DFT results

With DFT-PBEsol, we obtain for a (1 1 0) slab of TaZrCN [No. 123] (4.5 Å film) a mean nearest-neighbor separation of 2.149 Å, a film thickness (nucleus to nucleus) of 2.349 Å and a min. internuclear distance of 2.140 Å.
When bulk AlP (F-43m) is measured, the smallest direct gap is 3.62 eV (experimental value from Madelung's handbook). Calculations on the (11-20) surface of wurtzite AlP [P63mc] (3.9 Å film) with PBE+rVV10L yield a calculated minimum direct band gap of 2.395 eV.
With SevenNet-0 (machine-learned potential), we obtain for the (100) surface of α-TiO [C2/m] (7.9 Å film) an E_surf of 1.25 J m-2.
Calculations on a (0001) slab of Fe2O3 [No. 167] (8.8 Å film) with DFT-HSE06 yield a net magnetization of 0.80 Bohr magnetons per atom.
Calculations on Mo2WAl [Imm2] with EAM (force field) yield a Voigt–Reuss–Hill shear modulus of 85.03 GPa, a Young's modulus (Voigt–Reuss–Hill average) of 223.4 GPa, a highest zone-center phonon frequency of the computed cell of 320.2 1/cm, a mixing energy relative to Mo3Al and W3Al in the Immm structure of -7.626 meV/atom, a ν (Hill average) of 0.314 and a longitudinal sound velocity vl (polycrystalline) of 5.510 km s⁻¹.
With DFT-PBE, we obtain for the (010) surface of GeSiO4 [Cmmm] (12.3 Å film) a conduction band minimum below the vacuum level of 5.49 eV.
Calculations on neutral In on the Te site (In_Te) (next to 2 Bi and 1 In) in a sheet of BiIn2SbTe6 (20-atom cell, from the pure elements) with PBEsol+D3(BJ) (remark: doubtful: it includes the strain energy of another functional's geometry) yield a formation energy E_f of 1.47 eV.
With DFT-r2SCAN, we obtain for Ag-site Mg (Mg_Ag) in AgCuIn4 [No. 97] (25% Mg) a ⟨d⟩ from the doped site to its 10 NNs of 2.900 Å and a ΔV/V (per-atom volumes) of 0.926 %.
Calculations on a (1 1 1) slab of L12 Ni3Fe [No. 221] (6.1 Å film) with DFT-PBE yield a DOS within ~0.2 eV of EF of 0.918 states/eV per atom, a spin polarization around the Fermi energy of -71.42 % and a largest local magnetic moment (spin contribution) of 3.017 Bohr magnetons.
Calculations on a (11-20) slab of InAl2P3 [No. 156] (8.0 Å film) with HSEsol yield a conduction band minimum below the vacuum level of 4.00 eV.
In the lab, C (Fmmm) shows a = 2.456, b = 4.254, c = 6.696 Å (diffraction, on the paper's own axes). In the lab, C (graphite, P63/mmc) shows a density of 2.25 g/cm³ (fibre). Calculations on C [Fmmm] with rev-vdW-DF2 yield a lattice parameter along the a axis of 2.469 Å, a cell parameter along the b axis of 4.273 Å, a c of 6.656 Å, a theoretical density of 2.272 g/cc, a mean nearest-neighbor separation of 1.425 Å and an average interlayer spacing of 3.328 Å.
With PBE+D3(BJ), we obtain for AuCu3Sn4 [P-3m1] a DOS within ~0.2 eV of EF of 0.348 states/eV per atom.